1. ScInN2 in Pmmn: PBEsol ε_s 42.0
2. Na₂Al₂STeSe₂ in C2: PBEsol ε_s 9.0
3. MgTi2O5 in Cmcm: PBEsol ε_s 10.5 [measured: static permittivity = 17.4 (powder, microwave dielectric measurement)]
4. SrLa2S2F4 in I4/mmm: PBEsol ε_s 14.3
5. Au₂CdSiS₄ in Pmn2₁: r2SCAN ε_s 11.9
6. CaIn₂PbIBr₅ in P1: PBEsol ε_s 14.7
7. GaAsO₄ in Cmmm, constrained to the AlAsO₄ lattice: r2SCAN ε_s 12.3
8. CuAl₃P₂Se₂ in P-4m2, ε_biax = +1% in the (001) plane: PBEsol (remark: doubtful) ε_s 10.4